DFT results

| compound | symmetry | case | experimental value | theory | remark | result |
|---|---|---|---|---|---|---|
| 2H-SiC | P63mc | (10-10) surface, 8.0 Å film, hydrogen-capped | - | PBE | - | ionization energy 5.0 eV |
| Al4PAs3 | Pmm2, orthorhombic | S on the P site (SP), 1-in-4 doping, with -2.4% equibiaxial strain parallel to (001) | - | LDA | doubtful: it includes the strain energy of another functional's geometry | energy of substitution 0.2 eV |
| Al2AsP | P3m1, trigonal | In on the Al site (InAl) (site 5 of 6), sublattice concentration 1/18 | - | MACE-MPA-0+D3(BJ) (machine-learned potential) | - | energy of substitution 0.8 eV |
| A-type La2O3 | - | (0 0 1)-oriented surface, film 12.1 angstroms in thickness | La2O3 (P-3m1): electron affinity 1.9 eV | PBEsol | - | conduction band minimum below the vacuum level 1.5 eV |
| C15 SrPt2 | - | Ta on the Sr site (TaSr), sublattice concentration 1/8 | - | SCAN | doubtful: it includes the strain energy of another functional's geometry | energy of substitution 3.4 eV |
| MgZnTe2 | R3m | (11-20) surface, 6.6 Å film | - | PBEsol | - | ionization energy 5.5 eV |
| ZrSiO4 | I-4m2, tetragonal | - | ZrSiO4 (I41/amd): volume 10.86 Å³/atom (diffraction) | rigid-ion Morse (force field) | - | volume 24 Å3/atom |
| Cu6In3AlGa2O12 | P-31m, trigonal | - | - | PBE | - | volume 13 Å3/atom |
| 2H-SnS2 | P-3m1, trigonal | two-dimensional structure, 1L | SnS2 (P-3m1): electron affinity 4.2 eV | LDA | - | conduction band minimum below the vacuum level 5.5 eV |
| Mg2SnGeO6 | R3, rhombohedral | neutral Mg vacancy (VMg) (site 1 of 2), 40-site supercell, all Δμ = 0 relative to the elemental phases | - | PET-OMat-S (machine-learned potential) | - | energy of formation 8.4 eV |
| wurtzite ZnSe | - | (11-20)-oriented surface, film 4.0 angstroms in thickness | bulk ZnSe (wurtzite, P63mc): band gap 2.8 eV (0 K, direct) | PBE0@PBE | - | computed band gap 4.5 eV |
| WC-type TaN | - | (11-20)-oriented surface, film 7.4 angstroms in thickness | - | PET-OMAD-S (machine-learned potential) | - | surface energy γ 3.1 J m⁻² |
| TaNbP4 | Cm, monoclinic | (0 1 0)-oriented surface, film 4.9 angstroms in thickness | - | PBEsol | - | nearest-neighbor distance averaged over all atoms 2.380 Å; film thickness (nucleus to nucleus) 3.288 Å; min. internuclear distance 2.163 Å |
| Pt2STe2Se | P3m1 | P substituting for S, 1 in 4 | - | LDA | - | average DOS within approximately ±0.4 eV of the Fermi level 0.276 states/eV per atom |
| Sc3AlN4 | C2/m, monoclinic | (0 1 0)-oriented surface, film 6.2 angstroms in thickness | - | PBEsol | - | surface energy γ 2.6 J m⁻² |
| MnP-type PdSi | Pnma, orthorhombic | (0 1 0)-oriented surface, film 3.5 angstroms in thickness | - | PBEsol | - | average DOS within approximately ±0.2 eV of the Fermi level 0.508 states/eV per atom |